Calculations on MgZn₃S₂Se₂ (No. 6) with HLE17 yield a computed widest gap near the Fermi level of 2.820 eV and a computed gap between filled and empty levels of 2.820 eV. With PBEsol, we obtain for N incorporated on the S sublattice (N_S) in PbFCl-type lanthanum fluorosulfide (substitution level 1/8) a computed widest gap near the Fermi level of 0.557 eV and a computed gap between filled and empty levels of 0.557 eV. Experiment gives undoped LaSF (P4/nmm) a band gap of 2.71 eV (powder, diffuse reflectance). Calculations on PtGeS₂Se (No. 12) with HSE03 yield a computed widest gap near the Fermi level of 1.606 eV and a computed gap between filled and empty levels of 1.606 eV. With PBEsol, we obtain for a neutral Al vacancy (V_Al) (site 2 of 2) in Sr₃Al₂Hf₃O₁₂ (No. 146) (40-atom host supercell) a computed widest gap near the Fermi level of 4.227 eV and a computed gap between filled and empty levels of 0.000 eV. Calculations on GeSi₂ (No. 38) with HSE06 yield a computed widest gap near the Fermi level of 0.854 eV and a computed gap between filled and empty levels of 0.854 eV. Calculations on Pb incorporated on the Al sublattice (Pb_Al) (site 2 of 3) in GaAl₂P₃ (No. 25) (substitution level 1/8) with HSE06 yield a computed widest gap near the Fermi level of 1.155 eV and a computed gap between filled and empty levels of 0.000 eV. With PBEsol, we obtain for a neutral Lu vacancy (V_Lu) (site 4 of 4) in Ca₃Lu₄O₉ (No. 146) (32-atom host supercell) a computed widest gap near the Fermi level of 3.642 eV and a computed gap between filled and empty levels of 0.000 eV. With PBEsol, we obtain for a neutral In vacancy (V_In) (4-fold site) in In₂Ga₄N₅As (No. 143) (36-atom host supercell) a computed widest gap near the Fermi level of 0.563 eV and a computed gap between filled and empty levels of 0.000 eV. Calculations on yttrium fluoroselenide (YSeF) (No. 129) with DD-RSH-CAM yield a computed widest gap near the Fermi level of 2.206 eV and a computed gap between filled and empty levels of 2.206 eV. Calculations on Ag2ZnSnS4 (I-42m) with DD-PBE0 yield a computed widest gap near the Fermi level of 1.280 eV and a computed gap between filled and empty levels of 1.280 eV. Calculations on Bi incorporated on the Te sublattice (Bi_Te) (next to 1 Hg, 1 Mg and 2 Zn) in Mg₂HgZnTe₄ (No. 6) (substitution level 1/16) with PBEsol yield a computed widest gap near the Fermi level of 0.356 eV and a computed gap between filled and empty levels of 0.000 eV. With M06, we obtain for neutral interstitial Si (Siᵢ) in Si₁₁C (No. 25) (48-atom host supercell) (remark: doubtful) a computed widest gap near the Fermi level of 1.562 eV and a computed gap between filled and empty levels of 1.562 eV. Calculations on ε-gallium selenide with TASK yield a computed widest gap near the Fermi level of 2.210 eV and a computed gap between filled and empty levels of 2.210 eV. In experiments on GaSe (P-6m2), the band gap is 2.0 eV (300 K). With r2SCAN0, we obtain for LiScPtGe (No. 216) a computed widest gap near the Fermi level of 2.193 eV and a computed gap between filled and empty levels of 2.193 eV. Calculations on WMoSSe₃ (No. 11) with DD-RSH-CAM yield a computed widest gap near the Fermi level of 1.483 eV and a computed gap between filled and empty levels of 1.483 eV. Calculations on Na incorporated on the Cu sublattice (Na_Cu) in 2H-copper aluminum oxide (No. 194) (Na doping level: 5.56%) with r²SCAN yield a computed widest gap near the Fermi level of 2.165 eV and a computed gap between filled and empty levels of 2.165 eV.